NaTaCl6 (P21/c): calculated and measured properties

Volume: measured: 26.33 Å³/atom (diffraction) | calculated: r2SCAN+rVV10 25.17 Å³/atom